Simulation summary

tetragonal Ag2PdPbO4 [I-4m2, #119], on the lattice of Ag2PdSnO4 / PBEsol / density of electronic states g(E) within roughly 0.2 eV on either side of the Fermi level: 0.420 states/eV per atom
Cu3Au-type HfRh3, -3.6% biaxial strain in the (001) plane / rev-vdW-DF2 / density of electronic states g(E) within roughly 0.2 eV on either side of the Fermi level: 0.868 states/eV per atom / mean magnitude of the group velocity on the Fermi surface: 4.470 10⁵ m/s / ΔE vs. the undeformed cell: 45.69 meV atom⁻¹ / ⟨σ∥⟩ (tension positive): -14.15 GPa
rhombohedral Rb2TeCl3Br3 [R3m, #160] / HSE03 / calculated smallest direct gap: 3.036 eV
ScGaO3 [R32] / PBE / arithmetic mean of the Voigt and Reuss shear moduli: 77.34 GPa / Young's modulus E in the Hill approximation: 203.4 GPa / elastic stiffness coefficient c11: 313.7 GPa / elastic stiffness coefficient c12: 146.8 GPa / elastic stiffness coefficient c13: 116.0 GPa
orthorhombic MnCoPt2 [Pmmm, #47], -1.2% uniaxial strain along [100] / PBEsol / lattice parameter a: 2.668 angstrom / length of lattice vector b: 3.683 angstrom / unit-cell parameter c: 5.390 angstrom / crystal density: 15.80 g/cm3 / average nearest-neighbor distance: 2.638 angstrom / minimum first-shell coordination distance d_min of Co: 2.633 angstrom
rhombohedral Al2NTe [R-3m, #166] / PET-OMat-S (machine-learned potential) / minimum optical phonon frequency ω_min at the Γ point (imaginary modes negative): -180.3 cm^-1
cubic boron arsenide / PET-MAD-S 1.6 (machine-learned potential) / bulk modulus: 129 GPa [lab value: bulk modulus = 148 GPa (zinc blende)]
hexagonal AuNi4In3 [P-6m2, #187], at 5 GPa / r2SCAN / density of electronic states g(E) within roughly 0.2 eV on either side of the Fermi level: 0.597 states/eV per atom / near-EF spin polarization: -40.56 % / maximum site-projected spin moment: 0.856 μB
tetragonal In2AlSb3 [I-4m2, #119], -0.5% biaxial strain in the (001) plane / r2SCAN / strain along the (001) plane normal: 0.499 %
TiSiO4 [P2] / r2SCAN / formation energy from the elements: -3.07 eV per atom
tetragonal Hf6Fe7Ga16 [I4/mmm, #139] / PBE / formation energy from the elements: -0.29 eV per atom
cubic SrCaHfSnO6 [F-43m, #216] / PW91 (remark: doubtful: it includes the strain energy of another functional's geometry) / formation energy from the elements: -2.77 eV per atom